1. Au2Al intermetallic [P21/m, monoclinic]: DFT (r2SCAN) volume per atom 17.3 Å³/atom
2. hafnium molybdenum sulfide HfMoS4 [Pm, monoclinic]: r2SCAN+D3(BJ) volume per atom 19.6 Å³/atom
3. RhGa3 intermetallic [Pm-3m, cubic]: DFT (r2SCAN) volume per atom 14.7 Å³/atom; vs observed: RhGa3 (Cmc21): volume 15.56 Å³/atom (diffraction)
4. Co4NiPtGa6 intermetallic [I4/mmm, tetragonal], at p = 5 GPa: r2SCAN+SOC volume per atom 11.9 Å³/atom
5. Cs2SrCdCl6 [Fm-3m], -0.8% biaxial strain in the (110) plane: DFT (r2SCAN) volume per atom 32.2 Å³/atom
6. SrCaSeTe [R3m, rhombohedral]: DFT (r2SCAN) volume per atom 31.7 Å³/atom
7. Zn3SSeTe [Imm2, orthorhombic]: revTPSS volume per atom 22.9 Å³/atom
8. Cd3SnSeTe3 [R3m]: hybrid DFT (HSE06) volume per atom 35.9 Å³/atom
9. B2 VRu: DFT (LDA) volume per atom 12.8 Å³/atom; vs observed: volume 13.37 Å³/atom (diffraction)
10. lead zinc telluride Pb3Zn2Te5 [C2/m, monoclinic]: PET-OMAD-S (machine-learned potential) volume per atom 28.8 Å³/atom
11. lanthanum yttrium zirconium oxide LaY2ZrO [P4/mmm, tetragonal]: DFT-PBEsol volume per atom 22.7 Å³/atom
12. lead diselenide (PbSe2) [I4/mcm, tetragonal]: DFT (r2SCAN) volume per atom 27.3 Å³/atom